Computed values

Sn₅Ge₇ (Cm), Sn-site In (In_Sn) (site 2 of 5), site fraction 1/10 by r²SCAN+SOC => D(E) averaged from about 0.4 eV below to about 0.4 eV above EF 0.143 states/eV per atom
Cd₄SnSe₅ (C2/m), neutral vacant Cd site (Va_Cd) (site 1 of 2), 30-atom supercell, referenced to the pure elements by LDA (remark: doubtful: it includes the strain energy of another functional's geometry) => E_form 1.32 eV
Pb₇S₃SeTe₃ (Cm), Pb-site Li (Li_Pb) (site 4 of 7), site fraction 1/21 by N12 => calculated widest gap in the density of states around EF 0.689 eV, calculated HOMO-LUMO energy gap ΔEHL 0.000 eV
In3Al2P3As2 (Imm2), (100) surface, 8.2 Å film by PBEsol => ionization potential (IP) 5.13 eV
In₃PAs₂ (P3̄m1) by HSE06 => calculated band gap 0.00 eV [expt.: In3PAs2 (alloy, F-43m): band gap = 0.7 eV (0 K, transmission edge and photoluminescence)]
Sc₃Se₂S (Immm), (001) slab, 5.7-Å-thick slab by PBEsol => vacuum work function 3.20 eV
HfCuSn (P63mc), Zr substituting for Hf, 1 in 12 by r²SCAN-L (remark: doubtful: it includes the strain energy of another functional's geometry) => ΔE_sub -0.40 eV
V₃Al₂C (P4₁32), C-site B (B_C), x_B = 12.5% by r²SCAN => D(E) averaged from about 0.4 eV below to about 0.4 eV above EF 0.487 states/eV per atom
Pb2HgSnTeSe3 (Pm) by r²SCAN => D(E) averaged from about 0.4 eV below to about 0.4 eV above EF 0.143 states/eV per atom
CaZrFe₄Si₄ (P4/mmm), neutral vacant Si site (Va_Si) (4-fold site), supercell size: 40 atoms by PBEsol => D(E) averaged from about 0.4 eV below to about 0.4 eV above EF 0.868 states/eV per atom, spin polarization near the Fermi level 3.80 %, largest local magnetic moment (spin contribution) 1.639 Bohr magnetons
ScTaS₄ (P2/m) by sX-LDA => calculated minimum direct energy gap 0.420 eV
BaSbAs₂ (C2/m), Sb-site Bi (Bi_Sb), site fraction 1/8 by mTASK => D(E) averaged from about 0.4 eV below to about 0.4 eV above EF 0.036 states/eV per atom